First-principles data

* Pca2_1 ZrO2:Sc with 6.25% Sc on the cation sublattice and 1.56% compensating plus 1.56% uncompensated V_O on the O sublattice, fully relaxed Zr30Sc2O62 supercell, one special quasi-random structure: PBEsol (remark: not checked against measurements) unit-cell dimension a 5.241 angstrom, b-axis lattice parameter 5.046 angstrom, lattice constant c 5.074 angstrom
* wz-Zn0.67Mg0.33O with Ge and compensating vacancies on 2.08% and 2.08% of the cation lattice sites, respectively, fully relaxed Zn30Mg16GeO48 supercell, one special quasi-random structure: r²SCAN (remark: not checked against measurements) unit-cell dimension a 3.253 angstrom, lattice constant c 5.169 angstrom
* La3 N6 V2 (I4/mmm): r²SCAN length of lattice vector a 3.899 angstrom, lattice parameter c 20.020 angstrom; vs measured: a = 3.905, c = 20.215 Å (diffraction)
* rock-salt YTe (Fm-3m): r²SCAN (remark: without dispersion, so weakly bound layers or chains may lie too far apart; the lattice has imaginary phonons at 295 K in one or more functionals) length of lattice vector a 6.166 angstrom; vs measured: a = 6.095 Å (NaCl type)
* wurtzite-structure AlN containing 12.5 at.% strontium and 12.5 at.% germanium relative to total cations, fully relaxed Al36Sr6Ge6N48 supercell, one special quasi-random structure: LDA (remark: not checked against measurements) unit-cell dimension a 3.192 angstrom, lattice constant c 5.113 angstrom
* Al0.67Sc0.33N:Lu (2.08 cat%), layered hexagonal structure with the layers fixed flat, fully relaxed Al31Sc16LuN48 supercell, one special quasi-random structure: r²SCAN+rVV10 (remark: not checked against measurements) unit-cell dimension a 3.443 angstrom, lattice constant c 4.291 angstrom
* zinc blende GaN with Ca on 4.17% of the cation sites and Si on 4.17% of the cation sites, stress-free, one quasi-random Ga44Ca2Si2N48 cell: r²SCAN (remark: not checked against measurements) unit-cell dimension a 4.514 angstrom
* Hf0.5Zr0.5O2 (polar orthorhombic Pca2₁) doped with Mg on 3.12% of the cation sublattice and charge-balanced by vacancies on 1.56% of O sites, (111) film, 0% epitaxial strain, one Zr16Hf15MgO63 SQS supercell: r²SCAN (remark: not checked against measurements) unit-cell dimension a 5.259 angstrom, b-axis lattice parameter 5.057 angstrom, lattice constant c 5.087 angstrom
* wurtzite Al0.75Sc0.25N with Be on 12.5% of the cation sites and compensating vacancies on 4.17% of the N sites, stress-free, one quasi-random Al30Sc12Be6N46 cell: LDA (remark: not checked against measurements) unit-cell dimension a 3.186 angstrom, lattice constant c 4.888 angstrom
* wurtzite AlN with 41.7% Sc on the cation sublattice, the Sc atoms occupying only every other basal plane, unstrained Al28Sc20N48 supercell: PBEsol unit-cell dimension a 3.293 angstrom, lattice constant c 5.074 angstrom
* wurtzite-structure Al0.67Sc0.33N containing 4.17 at.% magnesium and 4.17 at.% silicon relative to total cations, fully relaxed Al28Sc16Si2Mg2N48 supercell, one special quasi-random structure: PBEsol (remark: not checked against measurements) unit-cell dimension a 3.269 angstrom, lattice constant c 4.990 angstrom
* layered hexagonal (held flat) GaN with In on 33.3% of the cation sites, clamped to the wurtzite phase's (0001) plane at -3% biaxial strain, one quasi-random Ga32In16N48 cell: PBEsol (remark: not checked against measurements) unit-cell dimension a 3.200 angstrom, lattice constant c 6.086 angstrom
* wurtzite AlN with 8.33% La on the cation sublattice, the La atoms occupying only every other basal plane, unstrained Al44La4N48 supercell: PBEsol (remark: not checked against measurements) unit-cell dimension a 3.181 angstrom, lattice constant c 5.095 angstrom
* Li2 Pd1 (P6/mmm): PBEsol (remark: the lattice has imaginary phonons at 295 K in one or more functionals) length of lattice vector a 4.1987 angstrom, lattice parameter c 2.6661 angstrom; vs measured: a = 4.227, c = 2.732 Å (diffraction)
* rutile-structured TiO2, (001)-oriented film at 50% of the full misfit strain on IrO2, P42/mnm symmetry, axes of the ideal rutile cell, a ≤ b: LDA (remark: not checked against measurements) length of lattice vector a 4.496 angstrom, unit cell parameter b 4.496 angstrom, lattice parameter c 2.944 angstrom, formula unit volume Vfu 29.75 Å³
* zincblende GaN with 41.7% Lu cation substitution, fully relaxed Ga28Lu20N48 supercell, one special quasi-random structure: r²SCAN+rVV10 (remark: not checked against measurements) unit-cell dimension a 4.740 angstrom